crystal	space group	method	result	experiment
Pu3Pb	Pm-3m	DFT-r2SCAN	largest atomic moment 5.59 μB; magnetisation 1.89 T; size of the spin polarisation at Fermi level 83 %; lead of parallel spins over the best other order 139 meV per magnetic atom	-
LaMoO3	R-3c	r2SCAN+U	largest atomic moment 1.65 μB; magnetisation 0.00 T; lead of parallel spins over the best other order -102 meV per magnetic atom	-
CrTcI7	P42/m	r2SCAN+rVV10	largest atomic moment 3.06 μB; magnetisation 0.00 T; lead of parallel spins over the best other order -63 meV per magnetic atom	-
Ca7Fe2O10	R-3m	DFT-r2SCAN	largest atomic moment 3.56 μB; magnetisation 0.00 T; lead of parallel spins over the best other order -187 meV per magnetic atom	-
NiSiO3 (nickel metasilicate)	R-3	DFT-r2SCAN	largest atomic moment 1.64 μB; magnetisation 0.00 T; lead of parallel spins over the best other order -6 meV per magnetic atom	-
ReF4 (rhenium tetrafluoride)	P2/c	r2SCAN+rVV10	largest atomic moment 1.28 μB; magnetisation 0.00 T; lead of parallel spins over the best other order -7 meV per magnetic atom	-
LiMn2F6	C2/c	DFT-r2SCAN	largest atomic moment 4.09 μB; magnetisation 0.00 T; lead of parallel spins over the best other order -4.5 meV per magnetic atom	-
LaI (lanthanum monoiodide)	R-3m	DFT-r2SCAN	largest atomic moment 0.32 μB; magnetisation 0.12 T; size of the spin polarisation at Fermi level 55 %; lead of parallel spins over the best other order 0.0 meV per magnetic atom	-
Mg3NiS4	Pm-3m	r2SCANh	largest atomic moment 1.51 μB; magnetisation 0.00 T; lead of parallel spins over the best other order -213 meV per magnetic atom	-
AgNiF6	P-1	DFT-PBE	largest atomic moment 0.44 μB; magnetisation 0.11 T; size of the spin polarisation at Fermi level 99 %; lead of parallel spins over the best other order 2 meV per magnetic atom	-
AgPbUCl6	P-3	r2SCAN+rVV10	largest atomic moment 2.74 μB; magnetisation 0.00 T; lead of parallel spins over the best other order -42 meV per magnetic atom	-
Mn4AsCl5	P-1	r2SCAN+U+rVV10	largest atomic moment 4.42 μB; magnetisation 0.00 T; lead of parallel spins over the best other order -79 meV per magnetic atom	-
FeBe3	Pm-3m	DFT-r2SCAN	largest atomic moment 1.85 μB; magnetisation 0.59 T; size of the spin polarisation at Fermi level 57 %; lead of parallel spins over the best other order 184 meV per magnetic atom	-
ScCrF5	P-1	r2SCANh	largest atomic moment 3.04 μB; magnetisation 0.00 T; lead of parallel spins over the best other order 0.0 meV per magnetic atom	-
FeCoSi	Immm	DFT-r2SCAN	largest atomic moment 2.96 μB; magnetisation 1.09 T; size of the spin polarisation at Fermi level 90 %; lead of parallel spins over the best other order 92 meV per magnetic atom	-
hexagonal cesium manganese fluoride	-	r2SCAN+rVV10	largest atomic moment 4.24 μB; magnetisation 0.00 T; lead of parallel spins over the best other order -32 meV per magnetic atom	CsMnF3 (Pm-3m): ordered moment 4.77 μB (for Mn, 10 K, neutron powder diffraction)